Crystal & Symmetry & System & Functional & Remark & Calculated smallest direct gap [eV] & experiment \\
\hline
ZrPt$_2$SSe$_5$ & P3m1 & uniaxial [0001] strain of +2.25%, laterally clamped & r2SCAN & doubtful: the gap is so narrow that the bands may be crossed or inverted & 0.911 & - \\
stibnite Sb$_2$S$_3$ & Pnma & [001] axis strained uniaxially by -1% & r²SCAN+rVV10 & - & 1.578 & unstrained Sb2S3 (Pnma): smallest direct gap = 1.72 eV (single crystal, direct, optical absorption) \\
LiZrPtGa & F$\bar{4}$3m & - & DD-r²SCANH & - & 2.301 & - \\
HfTiGe2O8 & Cm & - & HSE03 & - & 4.353 & - \\
Zn5S2Se3 & Imm2 & +2.4% uniaxial strain along [010] & PBEsol & - & 1.395 & ZnS0.4Se0.6 (alloy, F-43m): band gap = 2.83 eV (film, optical transmittance) \\
B3N2P & I-4m2 & +3% uniaxial strain along [100] & HSE06@PBE & - & 2.326 & - \\
KSnSb & P3m1 & fixed RbSnSb cell & PBEsol+D3 & - & 0.356 & - \\
RbZnInBr$_6$ & P312 & - & HSE06 & - & 3.963 & - \\
CsInW2O8 & P-3m1 & - & evGW0@r²SCAN & - & 7.166 & - \\
CaClI & C2/m & at a pressure of 1 GPa & PBE0 & - & 6.202 & - \\
Al$_5$As$_3$Sb$_2$ & Imm2 & - & HSE06 & - & 1.375 & - \\
Sc$_2$B$_3$N$_5$ & Imm2 & - & HSE06 & - & 0.605 & - \\